Computed values

| formula | space group | case | theory | remark | computed Eg (direct) [eV] | expt. |
|---|---|---|---|---|---|---|
| Zn4Sn2SiGeN8 | P1, triclinic | -1% biaxial strain parallel to (001) | PBE0@PBE | - | 3.142 | - |
| ScGaAl2N4 | P-42m, tetragonal | +2.25% shear deformation between [001] and [100] | PBE0 | - | 5.378 | - |
| SnSi5C6 | Cm, monoclinic | uniaxially strained by +1.5% along [001] | DFT (PBE) | - | 2.383 | - |
| hexagonal ZnTe | P63mc, hexagonal | - | DFT-LDA | - | 1.409 | ZnTe (P63mc): band gap = 2.3 eV (nanostructure, micro-photoluminescence of single nanowires at room temperature) |
| Cs2LiInCl6 | R-3m | -0.8% biaxial strain in the (0001) plane | DFT (PBEsol) | - | 3.352 | - |
| Ge2As2Te5 | P-3m1 | +3% uniaxial strain along [11-20] | PBE0@PBE | doubtful: the step to a band edge, which was taken from another method's bands, may not hold here | 1.053 | - |
| ScAl3O6 | R3, rhombohedral | -1.5% biaxial strain parallel to (0001) | GW (G0W0@PBE) | - | 8.429 | - |
| LiBiO3 | R-3c, rhombohedral | at 2 GPa | HSE06+D3(BJ) | - | 1.869 | LiBiO3 (Pccn) at ambient pressure: optical gap = 1.63 eV (diffuse reflectance) |